First-principles data

Q: What does r²SCAN give for MgBe3O4 (space group P-43m) (temperature: 300, grain: 20)?
A: The lattice thermal conductivity along c at 300 K by the Boltzmann equation in r2SCAN is 48.37 W/(m K).

Q: What does Ziman's formula (on r²SCAN's electron-phonon coupling, with PBEsol's spin-orbit correction) give for Cs2Au5In8 (space group P-3m1) (spin-orbit: if heavy)?
A: The rise of the phonon-limited resistivity with temperature at 300 K in r2SCAN, with any correction for spin-orbit coupling is 0.342 % per K.

Task: estimate the r²SCAN result for yttrium tetraboride (space group P4/mbm, #127).
Answer: shear modulus 149 GPa and Young's modulus 351 GPa
As measured, it has a Young's modulus of 350 GPa.

Q: What does r²SCAN+rVV10 give for In8As2Se9 (space group P3)?
A: The lowest optical vibration at Γ is 8 cm⁻¹, the highest vibration at Γ, with the longitudinal shift is 260 cm⁻¹ and the largest principal static permittivity is 10.7.

Q: What does Boltzmann equation in r²SCAN give for delafossite copper aluminum oxide (space group R-3m, #166) (temperature: 300)?
A: The mean width of the phonons, as a share of their frequency, at 300 K by the Boltzmann equation in r2SCAN is 2.04 % and the share of the lattice thermal conductivity that is tunnelling between modes at 300 K by the Boltzmann equation in r2SCAN is 0.25 %.

Task: estimate the r²SCAN result for Ho2Pt (space group Pnma) (remark: 4f moments left out).
Answer: magnetic moment 0.00 μB/atom

Q: What does r²SCAN+rVV10 give for Be1 Hg1 Se5 Zn3 (032) (space group P1, #1)?
A: The surface energy is 0.52 J/m2.

Task: estimate the r²SCAN result for Mo1 O12 Sm5 Ta1 (space group C2, #5) (remark: 4f moments left out).
Answer: magnetic moment 0.00 μB/atom

Q: What does GGA-PBEsol give for B1 Pt3 Sc1 (space group P4mm, #99)?
A: The volume is 14.7 Å³/atom.

Task: estimate the r²SCAN result for Fe8 Mn1 Zr3 (space group R3m, #160).
Answer: magnetic moment 1.57 μB/atom

Q: What does r²SCAN give for Sc7B8O3 (space group R-3m) (spin-orbit: if heavy)?
A: The resistivity at 300 K of a square wire 8 nm wide in r2SCAN, with any correction for spin-orbit coupling is 46.2 μΩ cm.

Task: estimate the HSE result for rock-salt lead selenide.
Answer: complexity factor of the holes in HSE06 3.0, hole mass in HSE06, in the lightest direction 0.07 mₑ, hole mass in HSE06, in the heaviest direction 0.07 mₑ, least vertical distance from the holes' band to the next, near its edge, in HSE06 1.58 eV, assured complexity factor of the holes in HSE06 3.0 and assured density-of-states mass of the holes in HSE06 0.16 mₑ

Q: What does HSE give for CsIn(TeO3)Br2 (space group P-1)?
A: The volume is 28.1 Å³/atom.

Q: What does r²SCAN+rVV10 give for Bi2OSe2 (space group C2/m)?
A: The formation energy is -0.72 eV/atom.

Task: estimate the r²SCAN+rVV10 result for Be3 Se2 Te1 (space group Imm2, #44).
Answer: volume 18.8 Å³/atom

Q: What does r²SCAN give for ordered Ge0.9Si0.1 (space group I-4m2, #119)?
A: The magnetic moment is 0.00 μB/atom.

Task: estimate the GGA-PBEsol result for AcMgCdAl2 (space group P42/mmc).
Answer: density 5.79 g/cm³, energy above competing phases -1 meV/atom and states at Fermi level 0.30 per eV per atom

Task: estimate the r²SCAN result for Ir1 Sb1 Th1 (space group Pnma, #62).
Answer: formation energy -0.99 eV/atom

Task: estimate the r²SCAN result for B2 Be1 Ta2 (221) (space group P4/mbm, #127).
Answer: surface energy 3.10 J/m2

Q: What does HSE06+D3 give for tin(II) tetrafluoroborate (space group I4/m, #87)?
A: The magnetic moment is 0.00 μB/atom.

Q: What does r²SCAN give for tetragonal zirconium oxysulfide (space group P4/nmm, #129)?
A: The volume is 13.8 Å³/atom.
When ZrOS (P213) is measured, the volume is 15.40 Å³/atom (diffraction).

Task: estimate the r²SCAN+U result for Mo1 O8 V2 (space group Pmn21, #31) (NSP calculation).
Answer: calculated least direct gap 2.01 eV

Task: estimate the r²SCAN result for C1 Os7 V2 (space group P-3m1, #164).
Answer: depth of absorption at 30.4 nm by TDDFT 20.0 nm, depth of absorption at 58.4 nm by TDDFT 3.9 nm, reflectance at 30.4 nm by TDDFT 1.05 % and reflectance at 58.4 nm by TDDFT 38.6 %

Task: estimate the r²SCAN result for beryllium selenide (space group P63mc, #186).
Answer: lattice thermal conductivity in its best direction at 300 K by the Boltzmann equation in r2SCAN 79.91 W/(m K) and rise in the lattice thermal conductivity in r2SCAN at 300 K with one isotope of each element 124.8 %

Q: What does HSE06+D3 give for trifluorosulfonium tetrafluoroborate (space group P213, #198)?
A: The formation energy is -2.29 eV/atom.
In experiments on (SF3)(BF4) (phase not stated), the formation enthalpy is -2025 kJ/mol (298 K).

Task: estimate the r²SCAN result for La1 Ni1 P1 (space group P63/mmc, #194).
Answer: magnetic moment 0.00 μB/atom

Task: estimate the phonons alone in r²SCAN, at 300 K result for Hf3Ti2B8N (space group P-6m2).
Answer: mean free path of electrons at 300 K in r2SCAN 26.4 nm

Task: estimate the r²SCAN result for PbTi2SnW2O12 (space group Pc).
Answer: volume 12.3 Å³/atom

Q: What does r²SCAN give for N3 O1 Y4 (space group Pm-3m, #221)?
A: The shear modulus is 125 GPa and the Young's modulus is 302 GPa.

Q: What does r²SCAN give for the (10-12) surface of Li2PtSi3 (space group P63/mmc)?
A: The surface energy is 1.06 J/m2.

Q: What does strained cells' levels (r²SCAN, without spin-orbit coupling) give for Ag2BeGeTe4 (space group I-4) (temperature: 300, bands: hse06, carriers: electrons, doping: 19)?
A: The electrons' deformation potential is 3.6 eV.

Q: What does r²SCAN give for Pd1 Pt4 S5 (001) (space group P42/mmc, #131) (remark: may be polar)?
A: The surface energy is 1.21 J/m2.